- B1 titanium(IV) carbide, pressure: 9 GPa: r2SCAN electron-phonon resistivity at 300 K 10.1 micro-ohm cm [experiment: TiC (face-centred cubic, Fm-3m) at ambient pressure: resistivity = 68 μΩ cm (298 K)]
- GaAlN<sub>2</sub> [#166]: revPBE m<sub>e</sub>* 0.33 mₑ
- InGaN2 [R3m]: PBEsol formation energy from the elements -0.25 eV/atom
- Sc<sub>2</sub>C (discandium carbide) [#164]: PET-OMAD-S (machine-learned potential) lowest zone-center optical phonon frequency (negative if imaginary) 202.0 cm⁻¹
- NaSnAs [#186]: PBEsol V/N 27.0 Å³/atom
- NiPd [I41/amd]: PBE net magnetic moment μ 0.52 μB/atom
- villiaumite (sodium fluoride), +2% [111] uniaxial strain: PBE V/N 13.1 Å³/atom [experiment: unstrained NaF (Fm-3m): volume = 12.44 Å³/atom (303 K, diffraction)]
- B1 sodium bromide, (110) in-plane biaxial strain of -0.5%: r2SCAN V/N 25.9 Å³/atom [experiment: unstrained NaBr (Fm-3m): volume = 26.65 Å³/atom (305 K, diffraction)]
- GaP (gallium monophosphide), ε<sub>biax</sub> = +1% in the (001) plane, all other strains zero: GW (G₀W₀@PBEsol) calculated E<sub>g</sub> 1.98 eV [experiment: GaP (F-43m): band gap = 2.2 eV (p-type)]
- VAlNAs [#156]: r2SCAN V/N 16.3 Å³/atom
- Cs<sub>2</sub>PbCl<sub>6</sub> (caesium hexachloroplumbate(IV)) [#225], (001) in-plane biaxial strain of -1.2%: PBEsol E<sub>strain</sub> 0.517 meV atom⁻¹, average in-plane normal stress (+ tensile, − compressive) -0.226 GPa
- hafnon (hafnium(IV) silicate): GLLB-SC (remark: doubtful) m<sub>e</sub>* 2.26 mₑ
- c-boron monoarsenide, +2.4% [001] uniaxial strain: LDA E<sub>strain</sub> 6.072 meV atom⁻¹, uniaxial stress σ (positive in tension) 6.151 GPa
- body-centered cubic metallic lithium, (001) in-plane biaxial strain of +1.6%: PBEsol average DOS within approximately ±0.2 eV of the Fermi level 0.480 states/eV per atom, average v<sub>F</sub> 8.321 10⁵ m/s, direction-averaged Drude plasma frequency 6.733 eV, Drude ħω_p (ab-plane component) 6.700 eV, intraband plasma frequency ω<sub>p</sub> (E ∥ c) 6.798 eV, orientation-averaged ρλ product 9.345 10⁻¹⁶ Ω m² [experiment: unstrained Li (Im-3m): plasma energy = 6.4 eV (by fitting optical data), plasma energy = 6.4 eV (Drude fit to optical data)]
- HfTaC<sub>2</sub> [#123]: PBEsol V/N 11.5 Å³/atom
- VZrCSi [P4/mmm]: PBE average DOS within approximately ±0.2 eV of the Fermi level 0.590 states/eV per atom, average v<sub>F</sub> 3.155 10⁵ m/s